rhombohedral Ba2NCl [R-3m] by r2SCAN+rVV10 => bulk modulus 47 GPa
hexagonal Li2Cr3SbO8 [P63mc] by r2SCAN+U => density 4.93 g/cm³, energy above competing phases -22 meV/atom
CaInI3 [Cmcm] by a hybrid's calculation of manganese's light (HSE06 ΔSCF on r2SCAN+U's structure, scaled to measurement) => energy of Mn²⁺'s emission 1.962 eV
trigonal Sc3GeTe2 [P-3m1] by r2SCAN+rVV10 => shear modulus 45 GPa, Young's modulus 111 GPa
tetragonal HgPb3 [P4/mmm] by r2SCAN+rVV10 => energy of formation 0.01 eV per atom
triclinic Zn4Cr3V(P2O7)4 [P1] by r2SCAN+U => bulk modulus 114 GPa
ferroelectric LiTaO3 [R3c] by DD-RSH-CAM with spin-orbit coupling => calculated band gap 6.47 eV [measured: band gap 4.53 eV (powder, diffuse reflectance)]
rhombohedral Zr12Nb4C15O [R3m], treated as non-magnetic by r2SCAN => energy of formation -1.06 eV per atom
YAlSi [Cmcm] by r2SCAN => net moment 0.00 μB per atom
tetragonal ZrCuSn2 [P4/nmm], (112) slab, slab: large by RPBE => adsorption energy of H by RPBE -0.334 eV
Sr24MgIr7O48 [P-1] by r2SCAN => volume 14.2 Å³ per atom
orthorhombic AgCdGaTe3 [C2221], (130) slab by r2SCAN+rVV10 => surface energy 0.39 J/m²
monoclinic Na2VF5 [P21/c] by r2SCAN+rVV10 => density 3.21 g/cm³, energy above competing phases 0 meV/atom, cohesive energy 4.66 eV/atom
YMgAg [P-62m], neutral Y vacancy by r2SCAN => change of the net moment by a vacancy 0.00 μB
CaCu3Ru4O12 [Im-3] by r2SCAN => shear modulus 98 GPa, Young's modulus 259 GPa
CsNa5As2 [P3m1] by r2SCAN+rVV10 => bulk modulus 17 GPa